First-principles data

According to r²SCAN+D3(BJ), ScAl3S4F4 (space group P3m1) (remark: doubtful) has a hole mass (harmonic mean over directions) of 2.913 m_e.
According to GGA-PBEsol, TaGe2 (space group Pnma, no. 62) (+1.5% uniaxial strain along [100]) has a density of states within about 0.4 eV of the Fermi level of 0.463 states/eV per atom, an energy relative to the unstrained cell of 2.318 meV/atom and a uniaxial stress, positive in tension of 3.229 GPa.
According to r²SCAN+rVV10, Ni5O8 (space group F-43m, no. 216) (remark: doubtful) has a density of states within about 0.4 eV of the Fermi level of 0.402 states/eV per atom and a largest spin moment on one atom of 1.630 μB.
At the MS2 level, Y2Sc2Ge2N (space group I4/mmm) shows a computed band gap of 0.00 eV.
According to GGA-PBEsol, Pb3SnS4 (space group C2/m, no. 12) (C2/m order with 46% unlike pairs) has a computed band gap of 0.00 eV.
According to PET-OMat-S (machine-learned potential), Co2CuAl3 (space group P4/mmm, no. 123) (-0.75% biaxial strain in the (100) plane) has an energy relative to the unstrained cell of 0.923 meV/atom and a mean in-plane stress, positive in tension of -1.596 GPa.
At the GGA-PBEsol level, ZnO2 (space group Pa-3) (+1% uniaxial strain along [110]) shows a volume of 9.7 Å³/atom.
At the GGA-PBEsol level, CuInSn (space group P4/nmm) shows a computed band gap of 0.00 eV.
At the r²SCAN+rVV10 level, ordered CrS1.5Se0.5 (space group P3m1, no. 156) (remark: doubtful: the gap is so narrow that the bands may be inverted) shows a hole mass (harmonic mean over directions) of 2.125 m_e.
According to MEAM (force field), Fe3Ni7 (space group C2/m) has a volume of 11.3 Å³/atom.
At the GGA-PBEsol level, TiWMoCo5 (space group Amm2, no. 38) shows a volume of 11.9 Å³/atom.
According to r²SCAN, YCu4Al2 (space group I4/mmm, no. 139) has a volume of 14.7 Å³/atom.
According to GGA-PBEsol, Y2MnZrS6 (space group R3, no. 146) (-1.6% biaxial strain in the (10-10) plane) has a largest spin moment on one atom of 4.132 μB, an energy relative to the unstrained cell of 3.125 meV/atom and a mean in-plane stress, positive in tension of -1.359 GPa.
According to GW (G₀W₀@r²SCAN), Li2TiF6 (space group P42/mnm, no. 136) (+2.4% biaxial strain in the (100) plane, other dimensions held) has a computed band gap of 8.79 eV.
At the SCAN level, Mg3Lu4Al (space group P4/mmm, no. 123) (remark: doubtful: it includes the strain energy of another functional's geometry) shows a formation energy of -0.14 eV/atom.
According to HSE06, Au (space group Fm-3m, no. 225) (+1.2% uniaxial strain along [110]) has a computed band gap of 0.00 eV. In experiments on unstrained Au (Fm-3m), the band gap is 0 eV (a metal, no gap).
According to MACE-MPA-0+D3(BJ) (machine-learned potential), AuCuBi2O2S2 (space group P-4m2, no. 115) has a volume of 16.7 Å³/atom.
At the r²SCAN level, Na2O (space group P63mc, no. 186) shows an energy relative to the R-3m structure of 8.35 meV/atom.
At the GGA-PBEsol level, Rb2PdH6 (space group Fm-3m, no. 225) (+1% biaxial strain in the (001) plane) (remark: doubtful) shows a hole mass (harmonic mean over directions) of 2.188 m_e.
According to MACE-MPA-0 (machine-learned potential), SrMnZnP (space group P4/nmm, no. 129) has a volume of 20.1 Å³/atom.
According to r²SCAN, CdScPS (space group R3m) has a bulk modulus of 63 GPa.
At the revTPSS level, ZrTaNi2Si4 (space group P4mm, no. 99) shows a net magnetic moment of 0.10 μB/atom.
According to r²SCAN, CaSc2FeSe6 (space group R-3, no. 148) has a density of 4.443 g/cm³, a mean distance to the nearest neighbour of 2.627 Å, a lattice constant a of 6.871 Å, a lattice constant c of 18.09 Å and a mean distance from the Se site to its 4 nearest neighbours of 2.722 Å.
At the rev-vdW-DF2 level, AsS (space group C2/c) (at 3 GPa) shows a volume of 21.5 Å³/atom. As measured, AsS (C2/c) at ambient pressure has a volume of 25.36 Å³/atom (diffraction).
According to GGA-PBEsol, Hg2Mg4S3Se3 (space group P3m1) has a formation energy of -0.91 eV/atom.
According to WC, Cs4NaLiB2P4 (space group Cm) has a mean electron effective mass of 0.51 m_e.
At the r²SCAN level, LiNbO3-type ZnSnO3 (space group R3c) (+2.4% uniaxial strain along [1-100]) shows a hole mass (harmonic mean over directions) of 2.593 m_e, an energy relative to the unstrained cell of 4.590 meV/atom and a uniaxial stress, positive in tension of 5.560 GPa.
At the r²SCAN level, Ba3Sn5 (space group Cmcm) (+3% biaxial strain in the (001) plane) shows a volume of 37.2 Å³/atom. Experimentally, unstrained Ba3Sn5 (Cmcm) has a volume of 34.51 Å³/atom (diffraction).
At the MACE-MPA-0 (machine-learned potential) level, Ga2Au2Sn (space group P3m1, no. 156) shows a volume of 22.0 Å³/atom.
According to MACE-MPA-0 (machine-learned potential), CrRh5 (space group Cmmm) has a formation energy of -0.09 eV/atom.
According to MACE-MPA-0 (machine-learned potential), V5Mn4Cu (space group P4/mmm) has a bulk modulus of 191 GPa.
According to SevenNet-0 (machine-learned potential), Ba2SrZr2HfO9 (space group P-3m1) has a bulk modulus of 157 GPa.